[DFT-LDA] LiBeAs (P63/mmc): m_h* (harmonic average over directions) = 0.357 m0
[PET-MAD-S 1.6+D3(BJ) (machine-learned potential)] NaBa2CsCl6 (R3) (remark: without LO-TO splitting): highest-frequency Γ mode without LO–TO splitting = 229 cm^-1
[PET-OMAD-S+D3(BJ) (machine-learned potential)] MgTiRhIn (F-43m): average volume per atom = 15.8 Å³ per atom
[DFT (PBEsol)] CsRb2Cl3 (P-3m1): calculated bandgap = 4.88 eV
[r2SCAN meta-GGA] chalcopyrite magnesium silicon nitride, +1.5% [110] uniaxial strain: lowest Γ-point phonon frequency excluding acoustic modes (imaginary reported as negative) = 294.3 cm^-1, orientation-averaged phonon thermal conductivity at 300 K = 61.09 W/m-K, lattice thermal conductivity perpendicular to the c axis at 300 K = 64.00 W/m-K, lattice contribution to the c-axis thermal conductivity at 300 K = 55.26 W/m-K, isotropic average of the lattice thermal conductivity tensor at 300 K in the absence of isotopic disorder = 64.92 W/m-K; vs lab value: unstrained MgSiN2 (Pna21): thermal conductivity 21.9 W/(m K) (ceramic), thermal conductivity 23 W/(m K) (polycrystal, 300 K)
[DFT (PBEsol)] CaAg2Ga3 (P6/mmm), in the unit cell of CaCu2Ga3: density of states within about 0.2 eV of the Fermi energy = 0.234 states/eV per atom
[HSEsol] V2FePd5 (I4/mmm): maximum atom-resolved spin moment = 3.824 μ_B
[r²SCAN+rVV10] ZnTlAlSe2STe (P1) (remark: doubtful): electron effective mass = 0.18 m0
[vdW-DF-cx] VW2C2N (Amm2) (remark: doubtful: it includes the strain energy of another functional's geometry): heat of formation = -0.52 eV atom⁻¹
[r²SCAN+rVV10] 2H-molybdenum(IV) telluride (P6_3/mmc), -0.5% [11-20] uniaxial strain: average volume per atom = 25.7 Å³ per atom; vs lab value: unstrained MoTe2 (P63/mmc): volume 24.96 Å³/atom (diffraction)
[DFT-LDA] Ga4SeS3 (Cm): average volume per atom = 21.5 Å³ per atom
[r2SCAN meta-GGA] PbGe2S2Se (Cmc2_1), in the unit cell of PbSn2S2Se: lowest Γ-point phonon frequency excluding acoustic modes (imaginary reported as negative) = 27.14 cm^-1
[MACE-MPA-0 (machine-learned potential)] LiIrBiAsO6 (R3): incompressibility = 78 GPa
[HISS+SOC] CaPbSO6 (P312): elastic modulus C33 = 130.6 GPa, elastic modulus C44 = 40.84 GPa, ν_H = 0.303, polycrystalline longitudinal sound velocity = 5.807 km s⁻¹, transverse wave speed c_T in a polycrystalline solid = 3.089 km s⁻¹, Debye characteristic temperature from elastic data = 447.8 K
[DFT (PBEsol)] MgMnNi4Au2N2 (I4/mmm), (100)-plane biaxial strain: -2% (remark: not the ground state): average volume per atom = 11.2 Å³ per atom
[r²SCAN+SOC] MnAgZnIn (P4mm), -2.25% [110] uniaxial strain: calculated bandgap = 0.00 eV
[MS2] Mg2In2IBr3Cl2 (Fmmm) (remark: doubtful: it includes the strain energy of another functional's geometry): heat of formation = -1.21 eV atom⁻¹
[DFT (PBEsol)] Al4AsN3 (P3m1): crystal density = 3.522 g/cm³, mean nearest-neighbour distance = 1.960 angstrom, a = 3.051 angstrom, c-axis length = 13.15 angstrom, mean distance d_avg of the 4 nearest atoms from the N site = 1.879 angstrom
[PET-OMat-S (machine-learned potential)] D019 WCo3, -1% [0001] uniaxial strain: lowest Γ-point phonon frequency excluding acoustic modes (imaginary reported as negative) = 109.0 cm^-1
[r2SCAN meta-GGA] TaWMo4 (Cmmm): lowest Γ-point phonon frequency excluding acoustic modes (imaginary reported as negative) = 145.0 cm^-1
[MN15-L] CdZn2Te3 (Cc): calculated bandgap = 1.56 eV
[HSE06 hybrid DFT] bismuth oxyselenide (I4/mmm), (100)-plane biaxial strain: +2%: calculated bandgap = 0.94 eV
[DFT-LDA] Ru2CuAl3 (Amm2): average volume per atom = 13.1 Å³ per atom
[DFT-LDA] Cd2Zr2Zn (I4/mmm): average volume per atom = 18.8 Å³ per atom
[DFT (PBEsol)] CdAu2Al (Cm): ν_H = 0.412, polycrystalline longitudinal sound velocity = 3.335 km s⁻¹, transverse wave speed c_T in a polycrystalline solid = 1.291 km s⁻¹, Debye characteristic temperature from elastic data = 168.1 K
[HSE06 hybrid DFT] VCrNi8 (P4/m), (001)-plane biaxial strain: +1.2%: calculated bandgap = 0.00 eV
[HSE06 hybrid DFT] Ga3Al2P2Sb3 (R3m), +1% biaxial strain in the (0001) plane, other dimensions held: mean nearest-neighbour distance = 2.499 angstrom, distance from phosphorus to the closest atom in its first coordination shell = 2.385 angstrom, longest P bond length in the first coordination shell = 2.509 angstrom
[PET-MAD-S 1.6 (machine-learned potential)] SnCd4Se2Te3 (R3m): heat of formation = -0.47 eV atom⁻¹
[HSE06 hybrid DFT] Sc2Pt3Al (R-3m): heat of formation = -1.32 eV atom⁻¹
[rev-vdW-DF2] CaCu2As2 (P-3m1), in the unit cell of CaMn2As2: density of states within about 0.2 eV of the Fermi energy = 0.833 states/eV per atom
[HLE17] scheelite zirconium orthogermanate, (100)-plane biaxial strain: +0.8%: calculated direct band gap = 4.456 eV
[DFT (PBEsol)] Mg2PdH4 (I4/mmm): lowest Γ-point phonon frequency excluding acoustic modes (imaginary reported as negative) = 140.7 cm^-1